Ta [Im-3m], +1% biaxial strain in the (001) plane | optB88-vdW | density of electronic states g(E) within roughly 0.2 eV on either side of the Fermi level: 1.377 states/eV per atom | mean Fermi velocity ⟨vF⟩: 5.895 10⁵ m/s | Drude plasma energy ħω_p averaged over directions: 8.902 eV | free-carrier plasma energy in the ab plane: 8.819 eV | Drude plasma energy ħω_p along the c axis: 9.066 eV | orientation-averaged ρλ product: 4.186 10⁻¹⁶ Ω m² [experimental value: unstrained Ta (Im-3m): plasma energy = 6.2 eV, plasma energy = 7.2 eV (295 K, Drude fit)]
beta-tungsten monoboride [Cmcm, No. 63] | PW91 | density of electronic states g(E) within roughly 0.2 eV on either side of the Fermi level: 0.397 states/eV per atom | mean Fermi velocity ⟨vF⟩: 6.709 10⁵ m/s
alpha-nickel(II) sulfide [P6₃/mmc, No. 194], -2.4% uniaxial strain along [1-100] | DFT (PBEsol) | density of electronic states g(E) within roughly 0.2 eV on either side of the Fermi level: 0.604 states/eV per atom | Drude plasma energy ħω_p averaged over directions: 4.689 eV | orientation-averaged ρλ product: 10.12 10⁻¹⁶ Ω m² | E_strained − E_unstrained: 1.845 meV atom⁻¹ | uniaxial stress (tension positive): -2.074 GPa
C11b Ti₂Pd | DFT (PBEsol) | density of electronic states g(E) within roughly 0.2 eV on either side of the Fermi level: 0.617 states/eV per atom | mean Fermi velocity ⟨vF⟩: 4.159 10⁵ m/s | Drude plasma energy ħω_p averaged over directions: 4.524 eV | free-carrier plasma energy in the ab plane: 4.763 eV | Drude plasma energy ħω_p along the c axis: 4.004 eV | orientation-averaged ρλ product: 11.18 10⁻¹⁶ Ω m²
cubic rhenium trioxide | DFT (r2SCAN) | density of electronic states g(E) within roughly 0.2 eV on either side of the Fermi level: 0.213 states/eV per atom | mean Fermi velocity ⟨vF⟩: 8.926 10⁵ m/s
rock-salt ScSb [Fm-3m], at 1.5 GPa | DFT (LDA) | density of electronic states g(E) within roughly 0.2 eV on either side of the Fermi level: 0.184 states/eV per atom | mean Fermi velocity ⟨vF⟩: 7.088 10⁵ m/s
Zr₂HfN₃ [P-3m1, No. 164] | DFT (PBE) | density of electronic states g(E) within roughly 0.2 eV on either side of the Fermi level: 0.314 states/eV per atom
ZrMo [Pm-3m, No. 221], on the lattice of TiMo | DFT (PBEsol) | density of electronic states g(E) within roughly 0.2 eV on either side of the Fermi level: 1.218 states/eV per atom | mean Fermi velocity ⟨vF⟩: 5.668 10⁵ m/s | Drude plasma energy ħω_p averaged over directions: 9.880 eV | orientation-averaged ρλ product: 3.742 10⁻¹⁶ Ω m²
Al (aluminum) [Fm-3m, No. 225], +0.8% biaxial strain in the (111) plane | DFT (PBEsol) | density of electronic states g(E) within roughly 0.2 eV on either side of the Fermi level: 0.393 states/eV per atom | mean Fermi velocity ⟨vF⟩: 14.87 10⁵ m/s | Drude plasma energy ħω_p averaged over directions: 12.47 eV | free-carrier plasma energy in the ab plane: 12.52 eV | Drude plasma energy ħω_p along the c axis: 12.37 eV | orientation-averaged ρλ product: 4.981 10⁻¹⁶ Ω m² [experimental value: unstrained Al (Fm-3m): plasma energy = 14.8 eV, plasma energy = 15.2 eV (from fit of measured dielectric function to free-electron model, optical), product of resistivity and mean free path = 7.6 10⁻¹⁶ Ω m² (single crystal, by Fuchs' model, residual resistivity against thickness); unstrained Al (fcc, Fm-3m): plasma energy = 14.75 eV (optical)]
Be (beryllium) [P6₃/mmc, No. 194] | DFT (r2SCAN) | density of electronic states g(E) within roughly 0.2 eV on either side of the Fermi level: 0.056 states/eV per atom | Drude plasma energy ħω_p averaged over directions: 5.907 eV | free-carrier plasma energy in the ab plane: 6.348 eV | Drude plasma energy ħω_p along the c axis: 4.905 eV | orientation-averaged ρλ product: 19.06 10⁻¹⁶ Ω m² | basal-plane ρλ: 16.89 10⁻¹⁶ Ω m²
D022 VAl3 [I4/mmm], +3% biaxial strain in the (001) plane | LAK (remark: doubtful) | density of electronic states g(E) within roughly 0.2 eV on either side of the Fermi level: 0.166 states/eV per atom
antiperovskite Ca₃GeN | DFT (PBE) | density of electronic states g(E) within roughly 0.2 eV on either side of the Fermi level: 0.758 states/eV per atom
Ta₂B (ditantalum boride) [P-3m1, No. 164], on the lattice of Ta2C | DFT (PBEsol) | density of electronic states g(E) within roughly 0.2 eV on either side of the Fermi level: 0.622 states/eV per atom | mean Fermi velocity ⟨vF⟩: 4.353 10⁵ m/s | Drude plasma energy ħω_p averaged over directions: 5.163 eV | free-carrier plasma energy in the ab plane: 5.584 eV | Drude plasma energy ħω_p along the c axis: 4.198 eV | orientation-averaged ρλ product: 8.866 10⁻¹⁶ Ω m²
Hf₃MoN₄ [P-6m2, No. 187] | DFT (r2SCAN) | density of electronic states g(E) within roughly 0.2 eV on either side of the Fermi level: 0.489 states/eV per atom | GH: 129.2 GPa | Young's modulus E in the Hill approximation: 337.1 GPa | elastic constant C11: 514.0 GPa | elastic constant C12: 172.4 GPa | elastic constant C13: 169.4 GPa
rock-salt HfN [Fm-3m], at 12 GPa | DFT (r2SCAN) | density of electronic states g(E) within roughly 0.2 eV on either side of the Fermi level: 0.282 states/eV per atom | mean Fermi velocity ⟨vF⟩: 11.66 10⁵ m/s
In (indium) [I4/mmm, No. 139], +2.4% uniaxial strain along [100] | DFT (LDA) | density of electronic states g(E) within roughly 0.2 eV on either side of the Fermi level: 0.429 states/eV per atom | mean Fermi velocity ⟨vF⟩: 15.44 10⁵ m/s | Drude plasma energy ħω_p averaged over directions: 11.01 eV | orientation-averaged ρλ product: 6.759 10⁻¹⁶ Ω m² [experimental value: unstrained In (I4/mmm): plasma energy = 10.9 eV (unrestricted Drude plus two-Lorentz fit)]
beta-Sn [I41/amd] | DFT (PBEsol) | density of electronic states g(E) within roughly 0.2 eV on either side of the Fermi level: 0.471 states/eV per atom | mean Fermi velocity ⟨vF⟩: 12.85 10⁵ m/s | Drude plasma energy ħω_p averaged over directions: 9.186 eV | free-carrier plasma energy in the ab plane: 9.484 eV | Drude plasma energy ħω_p along the c axis: 8.560 eV | orientation-averaged ρλ product: 8.215 10⁻¹⁶ Ω m²
L21-TiNi₂Al | DFT (LDA) | density of electronic states g(E) within roughly 0.2 eV on either side of the Fermi level: 0.840 states/eV per atom | mean Fermi velocity ⟨vF⟩: 3.104 10⁵ m/s
B1 lanthanum phosphide, -0.75% uniaxial strain along [001] | DFT (PBE) | density of electronic states g(E) within roughly 0.2 eV on either side of the Fermi level: 0.104 states/eV per atom
VW2MoC4 [Pmm2] | DFT (r2SCAN) | density of electronic states g(E) within roughly 0.2 eV on either side of the Fermi level: 0.392 states/eV per atom | GH: 228.2 GPa | Young's modulus E in the Hill approximation: 565.1 GPa | Hill-averaged Poisson ratio: 0.238 | polycrystalline longitudinal sound velocity: 7.585 km s⁻¹ | vt (polycrystal): 4.446 km s⁻¹
B2 cobalt aluminide, +2.25% biaxial strain in the (111) plane, other dimensions held | DFT (LDA) | density of electronic states g(E) within roughly 0.2 eV on either side of the Fermi level: 0.475 states/eV per atom | mean Fermi velocity ⟨vF⟩: 3.063 10⁵ m/s | E_strained − E_unstrained: 16.85 meV atom⁻¹ | direction-averaged in-plane stress σip (positive for tension): 10.49 GPa
ε-hafnium dihydride, +1.6% biaxial strain in the (001) plane, other dimensions held | DFT (PBE) | density of electronic states g(E) within roughly 0.2 eV on either side of the Fermi level: 0.162 states/eV per atom | mean Fermi velocity ⟨vF⟩: 5.174 10⁵ m/s
ordered InP₀.₅Sb₀.₅ [R3m, No. 160], on the lattice of In2PAs | DFT (PBE) | density of electronic states g(E) within roughly 0.2 eV on either side of the Fermi level: 0.037 states/eV per atom
alpha-magnesium | DFT (PBEsol) (remark: doubtful) | density of electronic states g(E) within roughly 0.2 eV on either side of the Fermi level: 0.377 states/eV per atom